Computed values

Task: estimate the r2SCAN meta-GGA result for monoclinic Al5Mo3Ti2 (C2/m).
Answer: D_calc 5.61 g/cm³, energy relative to the most stable decomposition products 43 meV atom⁻¹, cohesive energy 4.76 eV atom⁻¹ and density of states at the Fermi energy 0.43 per eV per atom

Task: estimate the r2SCAN meta-GGA result for tetragonal Ni2ScSi2 (I4/mmm).
Answer: net magnetization 0.00 Bohr magnetons per atom

Measurements on HoRh3B (Pm-3m) find a volume of 14.40 Å³/atom (diffraction).
Q: What does r2SCAN meta-GGA give for HoRh3B (Pm-3m)?
A: The V/N is 14.4 Å³ per atom.

Task: estimate the r2SCAN+rVV10 result for ScTi3Sb4 (R-3m).
Answer: V/N 22.5 Å³ per atom

Task: estimate the r2SCAN+U result for ZnNi2ZrO5 (Pmma).
Answer: D_calc 5.87 g/cm³ and energy relative to the most stable decomposition products 70 meV atom⁻¹

Q: What does r2SCAN meta-GGA give for Heusler ZnCo2Ge?
A: The bulk modulus K is 187 GPa.

Q: What does r2SCAN meta-GGA give for monoclinic SZO (C2/c)?
A: The net magnetization is 0.00 Bohr magnetons per atom.

Q: What does r2SCAN meta-GGA give for rhombohedral Ti3ScK4Te8 (R-3m)?
A: The E_form is -1.15 eV atom⁻¹.

Q: What does r2SCAN+rVV10 give for AgBi3 (P21/m)?
A: The V/N is 30.9 Å³ per atom.

Q: What does HSE06 hybrid DFT give for tetragonal WFeMnSr2Ba2SbO12 (P42)?
A: The calculated min. direct gap is 1.82 eV.

Q: What does r2SCAN meta-GGA give for MnAl2 (P4/mmm)?
A: The E_form is -0.16 eV atom⁻¹.

Task: estimate the r2SCAN meta-GGA result for tetragonal FeMn (P4/nmm).
Answer: calculated bandgap energy 0.00 eV

Q: What does a learned potential, on a structure that the potential relaxed and DFT didn't give for hexagonal ZnPtMg (P63/mmc)?
A: The volume of the MLFF-optimized structure without DFT optimization is 15.53 Å³ per atom, the energy of formation ΔEf from a machine-learned interatomic potential at the geometry optimized with that potential rather than DFT is -0.564 eV atom⁻¹ and the energy relative to competing phases from a machine-learning potential, on a geometry optimized with the potential but not with DFT is 62 meV atom⁻¹.

Task: estimate the r2SCAN meta-GGA result for the (001) surface of Mn11W3N14 (C2).
Answer: work function Φ 3.95 eV

Q: What does r2SCAN meta-GGA give for orthorhombic barium titanium selenide (Cmc21)?
A: The D_calc is 5.31 g/cm³, the cohesive energy is 4.62 eV atom⁻¹ and the density of states at the Fermi energy is 0.044 per eV per atom.

Q: What does GGA-PBEsol give for monoclinic CuFeYGe2(011) surface (P21/m)?
A: The work function Φ is 3.47 eV.